formula; symmetry; system; theory; remark; result; experiment
TaVN2; P-3m1; -; DFT (PBEsol); -; mean density of states in a window of roughly ±0.4 eV centred on EF 0.431 states/eV per atom; -
MgBe₃Ge₄P₈; C2; -2.25% biaxial strain in the (001) plane; HSE12; -; calculated minimum direct band gap 1.692 eV; -
TaWNiAl₅; Pmm2; -; DFT (PBEsol); -; θD from the mean sound velocity 464.9 K; -
SnHgS₂; P3m1; at 2 GPa; r2SCAN meta-GGA; -; average volume per atom 29 A^3/atom; -
CoPt₂Pd₂; I4/mmm; at 15 GPa; SevenNet-l3i5 (machine-learned potential); -; average volume per atom 14 A^3/atom; -
RuCoCu₂Al₆; P3m1; -; r2SCAN meta-GGA; -; "density 5.143 g/cm^3; average nearest-neighbour interatomic distance 2.436 Å; lattice parameter a 4.095 Å; lattice constant c 9.982 Å; ⟨dNN⟩ (Ru site, 11-fold coordination) 2.597 Å"; -
CuZnS2; P3m1; -; r2SCAN meta-GGA; -; "mean density of states in a window of roughly ±0.2 eV centred on EF 0.474 states/eV per atom; ⟨vF⟩ 3.946 10⁵ m/s"; -
HfZr₃S₃Se₅; Cm; at 4 GPa; r2SCAN+D3(BJ); -; "maximum distance from Zr to its first-shell neighbors 2.669 Å; volume change -8.747 %"; -
ZrNbCAs; P6₃mc; -; r2SCAN-L; doubtful: it includes the strain energy of another functional's geometry; relative energy taking the P-3m1 atomic ordering with 10% unlike-species pairs as zero 0.749 meV per atom; -
TiMo2TaS8; P-6m2; -; WC; -; calculated band gap 0.0 eV; -
HgMnSSe; Cm; on the lattice of HgZnSSe; N12; -; magnetic moment per atom 1.2 Bohr magnetons per atom; -
Li₈ZrSnO₈; Amm2; -; MACE-MPA-0 (machine-learned potential); -; formation enthalpy -2.2 eV/atom; -
CuV₂Si₂; P4/mbm; -; SevenNet-0 (machine-learned potential); -; "Voigt–Reuss–Hill shear modulus 65.99 GPa; E_VRH 174.9 GPa; elastic stiffness c11 249.7 GPa; elastic stiffness c12 131.4 GPa; elastic stiffness c13 143.2 GPa; elastic stiffness c33 184.8 GPa"; -
ZnPo; F-43m; -; r2SCAN+SOC; -; average volume per atom 32 A^3/atom; volume = 31.39 Å³/atom (diffraction)
LiFeBr₂I₂; C2; -; HISS; doubtful; average electron effective mass 4.41 m0; -
Ni₄Pd₃In₃; P2/m; -; MACE-MPA-0 (machine-learned potential); -; "Voigt–Reuss–Hill shear modulus 35.07 GPa; E_VRH 94.82 GPa; Hill-averaged Poisson ratio 0.352; polycrystalline P-wave velocity 4.116 km/s; polycrystalline transverse sound velocity 1.967 km/s; θD from the mean sound velocity 258.9 K"; -
G-phase MnAl₁₂; -; -; vdW-DF-C09; -; calculated band gap 0.0 eV; -
Al₃In₂N₂Sb₃; Cm; -; PET-OMat-S (machine-learned potential); -; formation enthalpy -0.1 eV/atom; -
C₈H₂₂N₂O₂₀; P-1; at 1.5 GPa; rVV10; doubtful: the cell's symmetry or starting geometry may have kept it from a lower structure; average volume per atom 8 A^3/atom; C8H22N2O20 (P-1) at ambient pressure: volume = 8.80 Å³/atom (100 K, diffraction)
Cu₄ZnCdSi₂S₄Se₄; P1; -; HSE06 hybrid DFT; -; calculated minimum direct band gap 1.973 eV; -
CdHg₃Mg₄S₂Se₆; Cm; +2% uniaxial strain along [010]; DFT (PBEsol); doubtful: the gap is so narrow that the bands may be inverted; average electron effective mass 0.06 m0; -
InGa₄P₃Sb₂; Imm2; +1.6% uniaxial strain along [001]; DFT (PBEsol); -; "energy difference ΔE with respect to the unstrained lattice 1.294 meV per atom; uniaxial stress (tension positive) 1.143 GPa"; -
LaCo₂Zn₂; I4/mmm; -; MACE-MPA-0 (machine-learned potential); -; lowest zone-centre optic mode frequency (negative when imaginary) 93.14 cm⁻¹; -
URhAl; P-62m; +2.25% uniaxial strain along [0001]; DFT (PBEsol); -; "mean density of states in a window of roughly ±0.2 eV centred on EF 1.660 states/eV per atom; spin polarization near EF 50.03 %; maximum local spin moment 1.592 μB; energy difference ΔE with respect to the unstrained lattice 3.261 meV per atom; uniaxial stress (tension positive) 2.702 GPa"; unstrained URhAl (ZrNiAl type, P-62m): ordered moment = 0.94 μB (for U, polarized neutron diffraction)